{"formula": "Ba₂RuFeO₆", "sg": "Fm-3m", "case": "-0.75% [111] uniaxial strain", "xc": "DFT-PBEsol", "volume [Å³ per atom]": 12.5}
{"formula": "Rh₅Cu₃", "sg": "Cmmm", "xc": "HSE12s", "volume [Å³ per atom]": 13.0}
{"formula": "8H-SiC", "sg": "P63mc", "case": "-2.4% biaxial strain in the (11-20) plane", "experimental value": "unstrained SiC (8-layer polytype, P63mc): volume 10.34 Å³/atom (diffraction)", "xc": "EDIP (force field)", "volume [Å³ per atom]": 10.0}
{"formula": "Y3Ir", "sg": "Cmcm", "case": "at 6 GPa", "xc": "DFT-r2SCAN", "volume [Å³ per atom]": 24.9}